{"compound": "anatase hafnia", "method": "PET-MAD-S 1.6 (machine-learned potential)", "average volume per atom [A^3/atom]": 14.0, "experiment": "HfO2 (P21/c): volume = 11.53 Å³/atom (diffraction)"}
{"compound": "In2PBi", "space_group": "I-42d", "method": "DFT (r2SCAN)", "average volume per atom [A^3/atom]": 31.4}
{"compound": "Mn2As (dimanganese arsenide)", "space_group": "F-43m", "method": "SevenNet-l3i5 (machine-learned potential)", "average volume per atom [A^3/atom]": 13.9, "experiment": "Mn2As (P4/nmm): volume = 14.86 Å³/atom (diffraction)"}
{"compound": "Al2 B2 Ga1 N1 P4", "space_group": "Imm2", "method": "DFT (PBEsol)", "average volume per atom [A^3/atom]": 14.6}
{"compound": "As1 Cd1 Ga1 S1", "space_group": "R3m", "method": "hybrid DFT (HSE06)", "average volume per atom [A^3/atom]": 24.1}
{"compound": "ordered GaTe0.5Se0.5", "space_group": "P2/m", "method": "PET-MAD-S 1.6+D3(BJ) (machine-learned potential)", "average volume per atom [A^3/atom]": 27.4}
{"compound": "silver aluminum gallium sulfide Ag2AlGaS4", "space_group": "C2", "method": "DFT (PBEsol)", "remark": "doubtful: it relaxed to a cell whose proportions differ from the given one's by over 8%", "average volume per atom [A^3/atom]": 20.8}
{"compound": "zirconium indium carbide Zr6InC", "space_group": "R-3", "method": "DFT (r2SCAN)", "average volume per atom [A^3/atom]": 21.1}